Relaxed structures from a DFT study of Mn on Pb's site in PbSe (Fm-3m)

They can include metastable forms and reference structures, such as a clean host or a free molecule. Learned potentials proposed many of the starting structures, and made any amorphous part.

A periodic cell (MnPb26Se27, net moment 5 μB), relaxed in HSE06:
54
Lattice="9.2109 0 -9.2109 0 9.2109 -9.2109 9.2109 9.2109 0" pbc="T T T"
Pb 12.262 12.265 -18.401
Se 9.208 9.211 -15.54
Pb 6.189 9.214 -15.374
Pb 9.241 12.265 -15.38
Se 12.27 12.279 -15.369
Se 15.346 15.352 -15.386
Pb 12.308 15.356 -15.334
Pb 6.161 6.14 -12.269
Se 9.186 6.143 -12.296
Pb 12.293 6.15 -12.255
Se 6.12 9.207 -12.308
Pb 9.198 9.212 -12.329
Se 12.258 9.208 -12.294
Pb 6.162 12.284 -12.268
Se 9.187 12.268 -12.296
Pb 12.292 12.278 -12.257
Se 15.328 12.272 -12.31
Se 12.252 15.352 -12.293
Pb 9.226 3.049 -12.221
Pb 3.057 9.214 -12.241
Pb 9.226 15.376 -12.221
Se 9.196 2.706 -9.233
Pb 6.21 3.049 -9.204
Se 6.133 6.145 -9.242
Pb 3.052 6.167 -9.189
Pb 9.233 6.204 -9.196
Se 12.248 6.151 -9.225
Mn 0.021 9.208 -9.193
Se 2.884 9.211 -9.22
Pb 6.098 9.211 -9.233
Se 9.197 9.214 -9.232
Pb 12.364 9.215 -9.178
Se 15.493 9.208 -9.233
Pb 9.238 12.235 -9.192
Se 6.133 12.266 -9.242
Se 12.249 12.27 -9.224
Pb 6.208 15.375 -9.203
Se 9.194 15.708 -9.234
Se 6.135 3.063 -6.175
Se 3.058 6.142 -6.159
Se 9.204 6.15 -6.18
Pb 0.03 6.167 -6.167
Se 6.135 9.208 -6.168
Se 12.274 9.21 -6.154
Se 9.205 12.272 -6.179
Pb 3.098 3.075 -6.122
Pb 6.175 6.149 -6.137
Pb 3.096 9.216 -6.125
Pb 9.252 9.216 -6.069
Pb 6.174 12.278 -6.138
Se 3.042 3.064 -3.082
Se 6.117 6.14 -3.1
Pb 6.148 9.212 -3.071
Se 9.194 9.208 -2.941

A periodic cell (MnPb26Se27, charge +3), relaxed in HSE06:
54
Lattice="9.2109 0 -9.2109 0 9.2109 -9.2109 9.2109 9.2109 0" pbc="T T T"
Pb 15.419 15.42 -18.407
Se 9.214 9.208 -15.849
Pb 9.222 6.192 -15.381
Pb 6.152 9.209 -15.362
Se 12.282 12.301 -15.351
Se 15.38 15.346 -15.392
Pb 12.297 15.369 -15.343
Se 9.194 6.135 -12.253
Pb 6.158 6.16 -12.27
Pb 12.304 6.161 -12.275
Se 6.139 9.2 -12.294
Pb 9.227 9.214 -12.3
Se 12.255 9.213 -12.26
Se 9.202 12.278 -12.267
Pb 12.277 12.264 -12.301
Se 15.359 12.279 -12.287
Se 12.247 15.348 -12.26
Pb 9.23 15.415 -12.216
Se 9.206 2.523 -9.225
Se 6.176 6.132 -9.235
Se 12.261 6.144 -9.205
Pb 3.048 6.198 -9.207
Pb 9.229 6.229 -9.199
Se 2.593 9.21 -9.219
Pb 6.118 9.228 -9.201
Se 9.215 9.216 -9.215
Pb 12.304 9.214 -9.226
Se 15.841 9.208 -9.219
Pb 9.201 12.212 -9.227
Pb 15.386 12.231 -9.224
Se 6.163 12.275 -9.231
Se 12.249 12.285 -9.198
Se 9.22 15.891 -9.212
Pb 9.196 2.999 -6.213
Se 6.175 3.073 -6.175
Se 3.066 6.141 -6.151
Se 9.224 6.143 -6.169
Pb 3.043 9.207 -6.177
Se 6.17 9.211 -6.177
Pb 6.127 12.264 -6.152
Se 9.229 12.287 -6.176
Pb 12.268 12.265 -6.158
Pb 6.148 6.16 -6.128
Pb 9.203 9.201 -6.112
Se 12.285 9.221 -6.144
Pb 3.069 0 -3.068
Pb 6.134 3.054 -3.085
Se 6.137 6.119 -3.078
Se 3.047 3.075 -3.043
Pb 6.176 9.215 -3.043
Pb 9.208 12.224 -3.044
Se 9.215 9.208 -2.601
Pb 3.007 3.011 -0.018
Mn 9.211 9.21 -0.007

A periodic cell (MnPb26Se27, charge -1), relaxed in HSE06:
54
Lattice="9.2109 0 -9.2109 0 9.2109 -9.2109 9.2109 9.2109 0" pbc="T T T"
Pb 12.301 12.244 -18.342
Mn 9.399 9.217 -18.223
Se 9.18 9.193 -15.685
Se 12.227 12.279 -15.404
Se 15.309 15.343 -15.409
Pb 9.302 6.217 -15.32
Pb 6.278 9.225 -15.322
Pb 12.321 9.221 -15.316
Pb 9.294 12.245 -15.333
Pb 12.354 15.381 -15.281
Se 9.152 6.137 -12.32
Se 6.076 9.206 -12.342
Pb 9.262 9.237 -12.254
Se 12.222 9.203 -12.339
Se 9.155 12.254 -12.336
Se 15.293 12.258 -12.338
Se 12.221 15.343 -12.321
Pb 6.216 6.169 -12.208
Pb 12.341 6.162 -12.202
Pb 15.45 9.225 -12.186
Pb 6.216 12.286 -12.209
Pb 12.342 12.289 -12.206
Pb 9.278 3.053 -12.117
Pb 3.101 9.226 -12.144
Pb 9.284 15.417 -12.14
Se 9.162 2.519 -9.258
Se 6.101 6.139 -9.267
Se 12.2 6.138 -9.258
Se 9.136 9.267 -9.289
Se 6.083 12.251 -9.266
Se 12.185 12.266 -9.254
Se 9.166 15.85 -9.255
Se 2.724 9.193 -9.237
Pb 6.176 9.237 -9.164
Se 15.349 9.202 -9.246
Pb 6.306 3.054 -9.146
Pb 3.101 6.217 -9.121
Pb 9.29 6.314 -9.133
Pb 12.413 9.23 -9.14
Pb 9.298 12.402 -9.123
Pb 6.282 15.413 -9.139
Se 6.102 3.055 -6.203
Se 3.019 6.139 -6.189
Se 9.161 6.136 -6.221
Se 6.079 9.204 -6.197
Se 12.227 9.21 -6.193
Se 9.165 12.27 -6.233
Pb 3.14 3.065 -6.073
Pb 6.222 6.162 -6.083
Pb 6.219 12.29 -6.082
Pb 9.284 9.231 -6.018
Se 3.006 3.056 -3.105
Se 6.086 6.142 -3.123
Se 9.174 9.203 -3.083

A periodic cell (MnPb26Se27, charge -1, net moment 6 μB), relaxed in HSE06:
54
Lattice="9.2109 0 -9.2109 0 9.2109 -9.2109 9.2109 9.2109 0" pbc="T T T"
Pb 12.305 12.294 -18.358
Pb 15.441 15.397 -18.36
Se 9.196 9.215 -15.569
Se 12.231 12.273 -15.4
Se 15.311 15.363 -15.411
Pb 9.28 6.172 -15.307
Pb 6.224 9.224 -15.314
Pb 12.351 9.225 -15.285
Pb 9.276 12.295 -15.329
Pb 15.419 12.3 -15.294
Pb 12.355 15.359 -15.278
Se 9.156 6.151 -12.327
Se 6.09 9.208 -12.329
Pb 9.242 9.23 -12.256
Se 12.224 9.209 -12.305
Se 9.159 12.257 -12.333
Se 15.298 12.258 -12.332
Se 12.22 15.363 -12.319
Pb 9.274 3.056 -12.17
Pb 6.201 6.142 -12.221
Pb 12.337 6.151 -12.215
Pb 3.11 9.224 -12.2
Pb 15.428 9.222 -12.21
Pb 6.203 12.306 -12.22
Pb 12.34 12.3 -12.215
Pb 9.273 15.398 -12.193
Se 9.165 2.664 -9.256
Se 6.093 6.151 -9.263
Se 9.162 9.239 -9.26
Se 6.088 12.255 -9.26
Se 9.154 15.72 -9.267
Pb 9.269 6.244 -9.153
Se 12.203 6.171 -9.248
Se 2.848 9.214 -9.224
Pb 6.167 9.229 -9.183
Se 15.393 9.204 -9.236
Se 12.202 12.264 -9.246
Pb 6.253 3.056 -9.149
Pb 3.115 6.172 -9.142
Pb 12.398 9.232 -9.14
Pb 9.282 12.332 -9.14
Mn 0.161 9.207 -9.045
Se 6.101 3.05 -6.201
Se 3.022 6.149 -6.187
Se 9.171 6.171 -6.218
Se 6.115 9.209 -6.195
Se 12.247 9.211 -6.173
Se 9.173 12.268 -6.219
Pb 3.145 3.091 -6.066
Pb 6.208 6.15 -6.085
Pb 9.285 9.233 -6.032
Se 3.009 3.05 -3.108
Se 6.085 6.152 -3.122
Se 9.183 9.204 -3.035

A periodic cell (MnPb26Se27, charge +3, net moment 2 μB), relaxed in HSE06:
54
Lattice="9.2109 0 -9.2109 0 9.2109 -9.2109 9.2109 9.2109 0" pbc="T T T"
Se 9.251 9.21 -15.604
Pb 6.171 9.208 -15.366
Pb 12.236 9.209 -15.381
Pb 12.293 15.339 -15.351
Se 15.361 15.357 -15.378
Se 12.263 12.289 -15.337
Se 9.196 6.137 -12.289
Pb 9.211 9.211 -12.315
Se 12.245 9.212 -12.325
Se 9.238 12.263 -12.278
Pb 12.283 12.269 -12.289
Se 15.377 12.257 -12.275
Se 12.273 15.357 -12.315
Pb 9.219 3.062 -12.247
Pb 6.156 6.13 -12.249
Se 6.054 9.21 -12.197
Pb 9.251 15.364 -12.232
Se 2.952 9.208 -9.274
Se 9.241 2.747 -9.22
Pb 6.167 3.051 -9.212
Se 6.1 6.167 -9.21
Pb 9.226 6.188 -9.21
Se 12.223 6.167 -9.226
Pb 6.117 9.208 -9.205
Se 9.24 9.209 -9.241
Pb 12.332 9.212 -9.192
Se 15.511 9.209 -9.173
Mn 18.417 9.212 -9.209
Se 6.183 12.269 -9.211
Pb 9.203 12.256 -9.225
Se 12.302 12.261 -9.211
Pb 6.185 15.388 -9.215
Pb 12.258 15.385 -9.225
Se 9.166 15.66 -9.211
Pb 9.182 3.05 -6.216
Se 3.073 6.147 -6.185
Se 9.213 6.142 -6.171
Pb 0.011 6.161 -6.168
Se 12.342 9.215 -6.205
Pb 6.126 12.288 -6.162
Pb 12.274 12.291 -6.188
Se 6.133 3.072 -6.123
Pb 6.153 6.143 -6.115
Se 6.173 9.21 -6.075
Pb 9.208 9.217 -6.093
Se 9.206 12.285 -6.137
Se 3.09 3.04 -3.069
Pb 6.141 3.085 -3.058
Pb 3.089 6.145 -3.06
Se 6.131 6.141 -3.082
Pb 6.186 9.218 -3.055
Pb 12.264 9.218 -3.079
Se 9.173 9.21 -2.874
Pb 3.031 3.035 -0.014

A periodic cell (MnPb26Se27, charge +3, net moment 4 μB), relaxed in HSE06:
54
Lattice="9.2109 0 -9.2109 0 9.2109 -9.2109 9.2109 9.2109 0" pbc="T T T"
Se 9.223 9.209 -15.555
Pb 9.221 6.184 -15.38
Pb 12.241 9.198 -15.371
Se 12.284 12.293 -15.365
Se 15.347 15.336 -15.355
Se 9.198 6.125 -12.285
Pb 6.171 6.165 -12.251
Pb 12.301 6.175 -12.272
Pb 3.073 9.199 -12.267
Se 6.127 9.218 -12.257
Pb 9.232 9.208 -12.303
Se 12.277 9.219 -12.317
Pb 6.144 12.281 -12.28
Se 9.214 12.283 -12.274
Pb 12.263 12.265 -12.314
Se 15.354 12.283 -12.269
Se 12.273 15.328 -12.302
Pb 9.237 15.405 -12.227
Se 9.222 2.762 -9.218
Se 6.136 6.135 -9.216
Se 12.26 6.125 -9.228
Pb 3.069 6.174 -9.205
Pb 9.245 6.213 -9.2
Se 2.92 9.204 -9.244
Pb 6.089 9.211 -9.236
Se 9.213 9.215 -9.218
Pb 12.327 9.207 -9.19
Se 15.509 9.22 -9.192
Mn 18.408 9.21 -9.203
Pb 9.196 12.234 -9.231
Se 6.162 12.294 -9.208
Se 12.289 12.28 -9.224
Pb 15.371 12.253 -9.214
Pb 6.213 15.396 -9.185
Se 9.205 15.653 -9.223
Pb 9.196 3.027 -6.208
Se 3.07 6.126 -6.165
Se 9.215 6.129 -6.17
Se 12.295 9.222 -6.174
Pb 15.356 9.204 -6.172
Pb 6.133 12.262 -6.153
Se 9.218 12.281 -6.151
Pb 12.267 12.27 -6.182
Se 6.14 3.083 -6.125
Pb 6.159 6.172 -6.113
Pb 12.285 6.157 -6.139
Se 6.15 9.222 -6.112
Pb 9.2 9.204 -6.097
Se 3.086 3.076 -3.084
Se 6.127 6.117 -3.069
Pb 6.192 9.202 -3.066
Pb 9.205 12.247 -3.045
Se 9.202 9.214 -2.9
Pb 3.011 3.034 -0.033

A periodic cell (MnPb26Se27, charge -1, net moment 4 μB), relaxed in HSE06:
54
Lattice="9.2109 0 -9.2109 0 9.2109 -9.2109 9.2109 9.2109 0" pbc="T T T"
Pb 12.295 12.278 -18.381
Mn 9.361 9.207 -18.253
Se 9.205 9.212 -15.542
Se 12.243 12.269 -15.397
Se 15.318 15.355 -15.413
Pb 6.21 9.216 -15.334
Pb 9.261 12.281 -15.345
Pb 12.336 15.353 -15.302
Se 9.155 6.143 -12.338
Se 6.086 9.207 -12.339
Pb 9.228 9.217 -12.289
Se 12.23 9.206 -12.32
Se 9.155 12.26 -12.341
Se 15.296 12.26 -12.343
Se 12.224 15.356 -12.322
Pb 9.254 3.046 -12.2
Pb 6.185 6.138 -12.242
Pb 12.315 6.149 -12.23
Pb 3.09 9.215 -12.216
Pb 6.188 12.293 -12.241
Pb 12.313 12.282 -12.23
Pb 9.255 15.381 -12.207
Se 9.166 2.67 -9.264
Se 6.091 6.145 -9.271
Se 9.157 9.218 -9.276
Se 15.39 9.202 -9.252
Se 6.088 12.257 -9.271
Se 9.158 15.738 -9.273
Pb 6.233 3.048 -9.175
Pb 3.085 6.159 -9.165
Pb 9.255 6.205 -9.175
Se 12.212 6.159 -9.248
Se 2.875 9.211 -9.221
Pb 6.14 9.214 -9.204
Pb 12.396 9.219 -9.161
Pb 9.262 12.253 -9.173
Se 12.211 12.263 -9.248
Pb 6.227 15.378 -9.176
Se 6.106 3.055 -6.203
Se 3.034 6.144 -6.185
Se 9.179 6.155 -6.219
Se 6.109 9.204 -6.196
Se 12.258 9.204 -6.173
Se 9.18 12.267 -6.218
Pb 3.128 3.076 -6.092
Pb 6.202 6.147 -6.115
Pb 0.057 6.157 -6.132
Pb 3.138 9.216 -6.084
Pb 6.2 12.281 -6.116
Pb 9.271 9.217 -6.045
Se 3.013 3.055 -3.111
Se 6.084 6.149 -3.132
Se 9.173 9.203 -3.061
Pb 6.189 9.212 -3.033

A periodic cell (MnPb26Se27, net moment 5 μB), relaxed in DD-RSH-CAM:
54
Lattice="9.2109 0 -9.2109 0 9.2109 -9.2109 9.2109 9.2109 0" pbc="T T T"
Pb 12.264 12.269 -18.401
Se 9.209 9.211 -15.524
Pb 6.185 9.213 -15.371
Pb 9.241 12.269 -15.377
Se 12.271 12.279 -15.368
Se 15.347 15.352 -15.386
Pb 12.307 15.356 -15.334
Pb 6.159 6.138 -12.27
Se 9.188 6.142 -12.295
Pb 12.294 6.148 -12.258
Se 6.118 9.207 -12.309
Pb 9.196 9.211 -12.328
Se 12.258 9.208 -12.293
Pb 6.161 12.284 -12.269
Se 9.188 12.268 -12.295
Pb 12.293 12.28 -12.259
Se 15.328 12.272 -12.31
Se 12.253 15.353 -12.292
Pb 9.225 3.054 -12.226
Pb 3.059 9.214 -12.245
Pb 9.225 15.37 -12.227
Se 9.196 2.755 -9.232
Pb 6.205 3.054 -9.205
Se 6.134 6.144 -9.24
Pb 3.055 6.163 -9.19
Pb 9.233 6.187 -9.197
Se 12.249 6.15 -9.225
Mn 0.018 9.209 -9.198
Se 2.902 9.211 -9.22
Pb 6.099 9.211 -9.235
Se 9.199 9.214 -9.23
Pb 12.361 9.216 -9.177
Se 15.482 9.208 -9.233
Se 6.134 12.267 -9.24
Pb 9.238 12.253 -9.192
Se 12.25 12.271 -9.224
Pb 6.203 15.37 -9.204
Se 9.194 15.659 -9.234
Se 6.136 3.063 -6.174
Se 3.059 6.142 -6.158
Se 9.203 6.149 -6.18
Pb 0.03 6.163 -6.164
Se 6.136 9.208 -6.168
Se 12.277 9.21 -6.151
Se 9.204 12.273 -6.178
Pb 3.097 3.075 -6.123
Pb 6.173 6.148 -6.136
Pb 3.095 9.215 -6.125
Pb 9.254 9.216 -6.072
Pb 6.172 12.279 -6.137
Se 3.042 3.063 -3.081
Se 6.117 6.14 -3.099
Pb 6.147 9.212 -3.072
Se 9.194 9.208 -2.951

A periodic cell (MnPb26Se27, charge +3), relaxed in DD-RSH-CAM:
54
Lattice="9.2109 0 -9.2109 0 9.2109 -9.2109 9.2109 9.2109 0" pbc="T T T"
Pb 15.417 15.401 -18.399
Se 9.199 9.201 -15.923
Se 12.286 12.312 -15.354
Se 15.359 15.34 -15.355
Pb 12.303 15.375 -15.347
Se 9.213 6.145 -12.267
Pb 6.166 6.162 -12.251
Pb 12.315 6.163 -12.261
Pb 3.092 9.224 -12.27
Se 6.157 9.203 -12.283
Se 12.263 9.2 -12.256
Pb 6.128 12.249 -12.296
Pb 12.268 12.245 -12.308
Se 9.201 12.282 -12.264
Se 15.348 12.304 -12.292
Se 12.28 15.337 -12.284
Pb 9.241 9.22 -12.237
Pb 15.366 9.229 -12.245
Pb 18.413 12.251 -12.245
Pb 9.238 15.376 -12.2
Se 9.202 2.661 -9.225
Se 6.161 6.128 -9.217
Se 12.264 6.129 -9.214
Pb 3.06 6.185 -9.199
Pb 9.231 6.171 -9.195
Se 2.772 9.203 -9.222
Pb 6.058 9.229 -9.201
Se 9.214 9.21 -9.214
Pb 12.358 9.223 -9.227
Se 15.666 9.204 -9.217
Pb 15.379 12.241 -9.229
Se 6.159 12.288 -9.227
Pb 9.199 12.295 -9.235
Se 12.26 12.292 -9.213
Se 9.218 15.725 -9.205
Pb 9.194 3.029 -6.229
Se 6.154 3.096 -6.161
Se 9.216 6.15 -6.166
Pb 3.059 9.218 -6.189
Se 6.165 9.204 -6.18
Pb 9.193 9.207 -6.185
Se 12.27 9.208 -6.152
Pb 15.335 9.225 -6.162
Pb 6.118 12.247 -6.162
Pb 12.264 12.246 -6.174
Se 9.216 12.286 -6.171
Pb 9.23 15.365 -6.177
Se 3.072 6.128 -6.144
Pb 6.159 6.162 -6.124
Se 3.056 3.099 -3.069
Se 6.144 6.125 -3.075
Se 9.219 9.206 -2.518
Pb 3.004 3.02 -0.025
Mn 9.212 9.204 -0.009

A periodic cell (MnPb26Se27, charge +3, net moment 4 μB), relaxed in DD-RSH-CAM:
54
Lattice="9.2109 0 -9.2109 0 9.2109 -9.2109 9.2109 9.2109 0" pbc="T T T"
Pb 15.404 15.395 -18.401
Se 9.206 9.206 -15.553
Pb 9.22 6.181 -15.376
Pb 6.163 9.211 -15.368
Se 12.284 12.296 -15.355
Se 15.346 15.336 -15.352
Se 9.212 6.127 -12.285
Pb 6.168 6.156 -12.261
Se 6.147 9.211 -12.277
Pb 9.208 9.212 -12.286
Se 12.306 9.212 -12.306
Pb 6.142 12.273 -12.287
Se 9.213 12.295 -12.276
Pb 12.275 12.264 -12.308
Se 15.355 12.291 -12.287
Se 12.286 15.337 -12.298
Pb 9.24 15.4 -12.228
Se 9.213 2.843 -9.218
Se 6.146 6.13 -9.216
Se 12.269 6.129 -9.22
Pb 3.06 6.178 -9.208
Pb 9.23 6.184 -9.2
Se 2.919 9.206 -9.229
Pb 6.122 9.214 -9.223
Se 9.215 9.21 -9.216
Pb 12.306 9.211 -9.207
Se 15.505 9.213 -9.204
Mn 18.419 9.216 -9.215
Pb 15.372 12.246 -9.219
Se 6.154 12.293 -9.214
Pb 9.2 12.261 -9.227
Se 12.277 12.289 -9.218
Se 9.212 15.567 -9.216
Pb 9.189 3.021 -6.204
Se 9.211 6.127 -6.159
Pb 3.032 9.209 -6.177
Se 12.277 9.212 -6.157
Pb 6.123 12.262 -6.153
Pb 12.26 12.268 -6.169
Se 6.139 3.085 -6.136
Se 3.069 6.13 -6.149
Pb 12.289 6.148 -6.14
Pb 6.156 6.16 -6.121
Se 6.116 9.211 -6.127
Pb 9.217 9.211 -6.142
Se 9.212 12.295 -6.149
Se 3.079 3.083 -3.082
Se 6.141 6.123 -3.079
Pb 3.095 6.159 -3.064
Pb 12.267 9.21 -3.061
Pb 6.186 9.211 -3.042
Pb 9.212 12.241 -3.049
Se 9.223 9.213 -2.88
Pb 3.024 3.031 -0.029

A periodic cell (MnPb26Se27, charge -1), relaxed in DD-RSH-CAM:
54
Lattice="9.2109 0 -9.2109 0 9.2109 -9.2109 9.2109 9.2109 0" pbc="T T T"
Pb 12.294 12.27 -18.354
Mn 9.477 9.221 -18.149
Se 9.182 9.208 -15.567
Se 12.242 12.284 -15.389
Se 15.313 15.341 -15.401
Pb 9.286 6.2 -15.33
Pb 6.238 9.226 -15.333
Pb 12.335 9.223 -15.302
Pb 9.282 12.271 -15.342
Pb 12.338 15.372 -15.295
Se 9.16 6.13 -12.32
Se 6.078 9.206 -12.339
Pb 9.261 9.231 -12.272
Se 12.246 9.205 -12.347
Se 9.159 12.269 -12.338
Se 15.301 12.268 -12.329
Se 12.229 15.34 -12.318
Pb 9.27 3.06 -12.156
Pb 6.208 6.165 -12.215
Pb 12.337 6.162 -12.206
Pb 3.091 9.226 -12.183
Pb 15.444 9.223 -12.193
Pb 6.207 12.288 -12.217
Pb 12.335 12.288 -12.21
Pb 9.272 15.405 -12.171
Se 9.163 2.633 -9.257
Se 6.101 6.132 -9.259
Se 9.135 9.228 -9.287
Se 6.083 12.266 -9.261
Pb 6.267 3.062 -9.155
Se 12.218 6.135 -9.247
Pb 9.272 6.223 -9.151
Se 2.854 9.208 -9.235
Pb 6.154 9.23 -9.165
Se 15.343 9.207 -9.238
Se 12.203 12.279 -9.246
Pb 9.266 12.376 -9.158
Pb 6.251 15.404 -9.151
Se 9.174 15.777 -9.246
Pb 3.093 6.2 -9.139
Pb 12.356 9.23 -9.147
Se 6.098 3.066 -6.192
Se 3.031 6.138 -6.178
Se 9.173 6.133 -6.202
Se 6.073 9.205 -6.173
Se 12.239 9.213 -6.18
Se 9.173 12.282 -6.215
Pb 3.128 3.078 -6.085
Pb 6.219 6.162 -6.088
Pb 9.277 9.232 -6.069
Pb 6.214 12.289 -6.09
Se 3.016 3.066 -3.111
Se 6.094 6.138 -3.114
Se 9.18 9.207 -3.08

A periodic cell (MnPb26Se27, charge -1, net moment 6 μB), relaxed in DD-RSH-CAM:
54
Lattice="9.2109 0 -9.2109 0 9.2109 -9.2109 9.2109 9.2109 0" pbc="T T T"
Mn 9.226 9.213 -18.405
Pb 12.292 12.284 -18.366
Se 9.205 9.221 -15.579
Se 12.253 12.276 -15.378
Se 15.322 15.369 -15.396
Pb 6.225 9.221 -15.329
Pb 12.321 9.226 -15.315
Pb 9.267 12.284 -15.341
Pb 12.337 15.361 -15.296
Se 9.168 6.162 -12.313
Se 6.11 9.214 -12.31
Pb 9.232 9.221 -12.26
Se 12.235 9.217 -12.292
Se 9.171 12.26 -12.312
Se 15.308 12.265 -12.323
Se 12.235 15.369 -12.308
Pb 9.26 3.072 -12.185
Pb 6.185 6.137 -12.237
Pb 12.318 6.156 -12.222
Pb 3.094 9.221 -12.2
Pb 15.395 9.221 -12.242
Pb 6.192 12.306 -12.231
Pb 12.322 12.295 -12.22
Pb 9.26 15.37 -12.2
Se 6.108 6.163 -9.252
Se 9.164 15.615 -9.256
Se 9.178 2.788 -9.243
Pb 6.238 3.073 -9.163
Pb 3.088 6.173 -9.155
Pb 9.268 6.17 -9.154
Se 12.229 6.173 -9.235
Se 2.839 9.221 -9.217
Pb 6.162 9.221 -9.192
Se 9.196 9.219 -9.226
Se 15.501 9.207 -9.243
Se 6.11 12.259 -9.249
Se 12.234 12.269 -9.234
Pb 6.223 15.368 -9.162
Pb 12.396 9.229 -9.148
Pb 9.278 12.327 -9.144
Se 6.115 3.06 -6.184
Se 3.041 6.155 -6.168
Se 9.184 6.172 -6.191
Se 6.129 9.217 -6.184
Se 12.264 9.216 -6.158
Se 9.186 12.272 -6.186
Pb 3.126 3.092 -6.086
Pb 0.056 6.173 -6.122
Pb 6.2 6.156 -6.103
Pb 6.202 12.295 -6.1
Pb 9.277 9.23 -6.034
Se 3.025 3.06 -3.094
Se 6.094 6.161 -3.114
Se 9.177 9.207 -2.926

A periodic cell (MnPb26Se27, charge +3, net moment 2 μB), relaxed in DD-RSH-CAM:
54
Lattice="9.2109 0 -9.2109 0 9.2109 -9.2109 9.2109 9.2109 0" pbc="T T T"
Se 9.216 9.222 -15.549
Pb 12.283 15.348 -15.35
Se 15.366 15.346 -15.371
Se 12.299 12.281 -15.346
Pb 6.15 6.136 -12.274
Se 9.179 6.146 -12.27
Se 6.124 9.203 -12.279
Pb 9.205 9.216 -12.327
Se 12.276 9.199 -12.279
Pb 15.38 9.214 -12.254
Pb 6.149 12.288 -12.269
Se 9.224 12.261 -12.283
Pb 12.279 12.267 -12.28
Se 15.365 12.266 -12.303
Pb 9.219 15.373 -12.255
Se 12.251 15.367 -12.281
Pb 9.218 3.05 -12.236
Se 9.2 2.782 -9.195
Pb 6.169 3.059 -9.229
Se 6.136 6.141 -9.224
Pb 9.219 6.18 -9.201
Se 12.264 6.161 -9.234
Se 2.928 9.204 -9.228
Pb 6.117 9.211 -9.207
Se 9.238 9.204 -9.237
Pb 12.339 9.213 -9.191
Se 15.52 9.203 -9.221
Se 6.146 12.283 -9.206
Pb 9.207 12.268 -9.229
Se 12.273 12.28 -9.198
Pb 6.192 15.378 -9.202
Pb 12.255 15.37 -9.212
Se 9.199 15.624 -9.219
Pb 9.21 3.041 -6.193
Se 3.095 6.138 -6.166
Se 9.227 6.141 -6.168
Pb 0.018 6.168 -6.167
Pb 3.043 9.212 -6.171
Pb 15.374 9.209 -6.174
Pb 6.14 12.28 -6.154
Pb 12.271 12.285 -6.163
Se 6.159 3.075 -6.148
Pb 6.165 6.154 -6.128
Se 6.132 9.222 -6.125
Pb 9.207 9.214 -6.116
Se 12.276 9.221 -6.135
Se 9.224 12.28 -6.143
Pb 3.064 0.006 -3.063
Se 3.085 3.048 -3.077
Pb 3.07 6.145 -3.084
Se 6.102 6.15 -3.073
Se 9.213 9.204 -2.9
Mn 0 -0.001 0
Pb 3.019 3.047 -0.027

A periodic cell (MnPb26Se27, charge -1, net moment 4 μB), relaxed in DD-RSH-CAM:
54
Lattice="9.2109 0 -9.2109 0 9.2109 -9.2109 9.2109 9.2109 0" pbc="T T T"
Pb 12.294 12.275 -18.383
Se 9.199 9.212 -15.59
Se 12.243 12.27 -15.396
Se 15.316 15.357 -15.406
Pb 6.215 9.215 -15.341
Pb 9.258 12.276 -15.347
Pb 12.332 15.348 -15.308
Se 9.16 6.148 -12.327
Se 6.101 9.208 -12.326
Pb 9.224 9.213 -12.273
Se 12.23 9.208 -12.309
Se 9.161 12.257 -12.326
Se 15.303 12.264 -12.334
Se 12.231 15.357 -12.322
Pb 9.256 3.056 -12.201
Pb 6.178 6.133 -12.25
Pb 12.317 6.146 -12.24
Pb 3.089 9.215 -12.216
Pb 6.183 12.296 -12.248
Pb 12.317 12.286 -12.239
Pb 9.255 15.37 -12.21
Se 9.174 2.756 -9.255
Se 6.102 6.15 -9.267
Se 15.469 9.201 -9.251
Se 6.104 12.255 -9.265
Se 9.165 15.653 -9.264
Pb 6.229 3.057 -9.174
Pb 3.083 6.162 -9.171
Pb 9.256 6.152 -9.173
Se 12.217 6.159 -9.25
Mn 0.059 9.208 -9.154
Se 2.836 9.212 -9.229
Pb 6.156 9.211 -9.208
Se 9.183 9.21 -9.247
Pb 12.381 9.218 -9.166
Pb 9.264 12.295 -9.166
Se 12.221 12.264 -9.248
Pb 6.221 15.369 -9.175
Se 6.106 3.055 -6.195
Se 3.032 6.143 -6.185
Se 9.178 6.157 -6.21
Se 6.12 9.207 -6.196
Se 12.253 9.206 -6.176
Se 9.179 12.266 -6.206
Pb 3.124 3.084 -6.096
Pb 6.191 6.145 -6.113
Pb 0.05 6.162 -6.136
Pb 3.114 9.216 -6.107
Pb 9.267 9.217 -6.054
Pb 6.191 12.286 -6.112
Se 3.021 3.056 -3.111
Se 6.091 6.147 -3.125
Pb 6.184 9.211 -3.037
Se 9.176 9.201 -2.967
